Simulation summary

At the r2SCAN meta-GGA level, B19 WIr shows an atomic volume of 14.9 A^3/atom. In experiments on WIr (Pmma), the volume is 14.78 Å³/atom (diffraction).